DFT results

Co2Ga5Ru3 [R-3m], -1.5% equibiaxial strain in (0001) by SevenNet-0 (machine-learned potential) -> volume 13.1 Å³/atom
NbSSe [P63mc] by MS2 -> density of states at the Fermi level 0.973 states/eV per atom
ordered CuGa0.5Al0.5O2 [P-3m1], +2% equibiaxial strain in (0001) by PBEsol -> energy relative to the unstrained cell 7.457 meV/atom, mean in-plane stress, positive in tension 5.755 GPa
ordered Mg0.2Cd0.4Zn0.4S [R3m], at p = 6 GPa by HSE06+D3(BJ)-ATM -> computed smallest direct gap 2.838 eV
α-Ti [P63/mmc], +4.5% [11-20] uniaxial strain by PET-OMat-S (machine-learned potential) -> volume 17.6 Å³/atom [experiment: unstrained Ti (P63/mmc): volume 17.66 Å³/atom (diffraction)]
BaTiO3 [I4/m], -1% biaxial strain in the (001) plane by PBE -> computed smallest direct gap 2.807 eV [experiment: unstrained BaTiO3 (P4mm): smallest direct gap 3.05 eV (298 K, optical absorption)]
Sr2TiRuO6 [P4/mmm], on the lattice of Sr2HfRuO6 by r²SCAN -> magnetic moment 0.20 μB/atom
As3Ga5InP3 [P3m1] by PET-OMat-S+D3(BJ) (machine-learned potential) -> volume 22.4 Å³/atom
TaNb2Co8Ni [Pmm2] by PBE -> formation energy -0.21 eV/atom
S5SeSn3, 2D sheet by HSE06@PBE (remark: doubtful) -> ionization potential 6.89 eV
CdMg2O6Zn3 [P3m1] by MACE-MPA-0 (machine-learned potential) -> lowest optical phonon at the zone centre (negative if imaginary) 40.54 cm⁻¹
CGe5Si6 [Cm], sheared by +5.4% between the [001] and [010] axes by SevenNet-0 (machine-learned potential) -> energy relative to the unstrained cell 5.213 meV/atom, shear stress 1.581 GPa